DFT results

## hexagonal GaTe (P63/mmc)
LDA results
mean density of states in a window of roughly ±0.2 eV centred on EF: 0.017 states/eV per atom

## WAs (I4_1md), on the lattice of NbAs
PBE results
mean density of states in a window of roughly ±0.2 eV centred on EF: 0.735 states/eV per atom
Fermi velocity averaged over the Fermi surface: 3.615 10⁵ m/s

## ordered PtGe0.5Si0.5 (Pmc2_1), +3% biaxial strain in the (001) plane
r2SCAN results
a-axis length: 3.771 angstrom
lattice constant b: 6.233 angstrom
lattice parameter c: 5.543 angstrom
mass per unit volume: 12.51 g/cm^3
avg. NN distance rNN: 2.436 angstrom
minimum distance from Pt to its nearest neighbors: 2.377 angstrom

## zinc pyroarsenate (C2/m)
PBE results
calculated minimum vertical band gap: 2.132 eV

## ordered InSb0.5As0.5 (P-4m2)
PBE+D3 results
volume per atom: 32.2 A^3/atom

## CsLiSO (P3m1)
revPBE results
mh* (harmonic average over directions): 5.705 m₀

## Ga3P2Sb (I-4m2), on the lattice of Ga3As2Sb
PBEsol results
elastic modulus C44: 45.89 GPa
Poisson's ratio (Voigt–Reuss–Hill average): 0.172
aggregate compressional wave velocity VP: 4.696 km s⁻¹
polycrystalline shear wave velocity: 2.956 km s⁻¹
Debye temperature derived from elastic moduli: 333.0 K

## TiCrO4 (Pmn2_1), +1.5% shear strain between [010] and [001]
PBEsol results
net spin moment: 0.33 μB/atom

## InScO3 (R32)
PBE results
conduction-band effective mass: 0.35 m₀

## Ta2Se5 (Cmmm)
WC results
remark: doubtful: it includes the strain energy of another functional's geometry
E_form: -0.37 eV/atom

## InGa3P2Sb2 (Pm)
r2SCAN+D3(BJ) results
mean density of states in a window of roughly ±0.2 eV centred on EF: 0.030 states/eV per atom

## Cu3Au-type Pt3In
LDA results
electronic DOS g(EF): 0.790 states/eV per atom
Fermi velocity averaged over the Fermi surface: 3.917 10⁵ m/s

## MnGa4 (Im-3m)
r2SCAN results
remark: doubtful
mean density of states in a window of roughly ±0.4 eV centred on EF: 0.246 states/eV per atom

## cubic SrTiO3 (Pm-3m), +3% uniaxial strain along [001]
PBE results
remark: without LO-TO splitting
highest-frequency Γ mode without LO–TO splitting: 510 cm⁻¹
lab value: unstrained SrTiO3 (cubic perovskite, Pm-3m): highest zone-centre phonon = 546.1 cm⁻¹ (single crystal, 300 K, FTIR reflectivity)

## ThO2 (Fm-3m)
SevenNet-l3i5 (machine-learned potential) results
E_form: -3.90 eV/atom
lab value: formation enthalpy = -1226.4 kJ/mol (fluorite, 298 K, combustion calorimetry)

## ordered In0.5Ga0.5N (P-4m2), +3.6% shear strain between [110] and [001]
PBE results
remark: without LO-TO splitting
highest-frequency Γ mode without LO–TO splitting: 590 cm⁻¹

## SrPbSn2O6 (I-42m)
PBEsol results
volume per atom: 13.4 A^3/atom

## Mo3ReS8 (Imm2), -1.5% uniaxial strain along [100]
rev-vdW-DF2 results
volume per atom: 17.9 A^3/atom

## Sb2Se8I (I422)
TPSS results
mean density of states in a window of roughly ±0.4 eV centred on EF: 0.391 states/eV per atom

## ordered Mo0.75W0.25S1.5Se0.5 (P3m1)
PBE+D3(BJ) results
mass per unit volume: 6.366 g/cm^3
avg. NN distance rNN: 2.423 angstrom
a-axis length: 3.180 angstrom
lattice parameter c: 24.49 angstrom
avg. NN distance at the W site (6 neighbors): 2.413 angstrom

## AlCu (P3m1)
EAM (force field) results
remark: doubtful: it relaxed to a cell whose proportions differ from the given one's by over 8%
volume per atom: 14.3 A^3/atom
lab value: AlCu (C2/m): volume = 14.03 Å³/atom (diffraction)

## ordered MgS0.5Se0.25Te0.25 (Imma), Imma order with 62% unlike pairs
LAK results
mh* (harmonic average over directions): 0.368 m₀

## ordered Cd0.5Zn0.5I2, sheet
PBEsol results
valence band maximum below the vacuum level: 6.14 eV

## SnSi6C7 (I-4m2), -2% biaxial strain in the (001) plane
PBE results
conduction-band effective mass: 0.30 m₀

## Na8IrPtO8 (P4/m), +2.4% uniaxial strain along [110]
PET-OMAD-S (machine-learned potential) results
volume per atom: 13.4 A^3/atom

## TiVW2N2 (C222)
PBE results
mean density of states in a window of roughly ±0.4 eV centred on EF: 0.463 states/eV per atom
energy relative to the ordered Imm2 structure: -2.693 meV/atom

## Ti4Co5Ni (P4/mmm), +1% biaxial strain in the (110) plane
PET-OMat-S (machine-learned potential) results
elastic strain energy: 2.226 meV/atom
average in-plane normal stress (+ tensile, − compressive): 2.734 GPa

## Zn4SeTe3 (R3m)
PBE results
a-axis length: 4.299 angstrom
lattice parameter c: 42.03 angstrom
mass per unit volume: 5.357 g/cm^3
avg. NN distance rNN: 2.602 angstrom
minimum distance from Zn to its nearest neighbors: 2.487 angstrom
maximum first-shell Zn–neighbour separation r_max: 2.676 angstrom

## delafossite copper scandium oxide (R-3m)
PBEsol results
mass per unit volume: 4.627 g/cm^3
avg. NN distance rNN: 1.891 angstrom
a-axis length: 3.207 angstrom
lattice parameter c: 16.98 angstrom
avg. NN distance at the Sc site (6 neighbors): 2.111 angstrom
lab value: a = 3.223, c = 17.071 Å (3-layer polytype, powder X-ray diffraction)

## TiReS2Se2 (P-6m2), -2.25% biaxial strain in the (0001) plane, other dimensions held
LAK results
remark: doubtful
maximum site-projected spin moment: 0.757 Bohr magnetons

## CoNi3Ge2Si2 (P4mm), +1.6% uniaxial strain along [001]
PBE+rVV10L results
mean density of states in a window of roughly ±0.2 eV centred on EF: 0.220 states/eV per atom

## Ga2AlN3 (Cm), +1.5% biaxial strain in the (001) plane
GLLB-SC results
calculated minimum vertical band gap: 3.667 eV
lab value: Ga2AlN3 (alloy, P63mc): band gap = 4.09 eV (film, photoluminescence peak)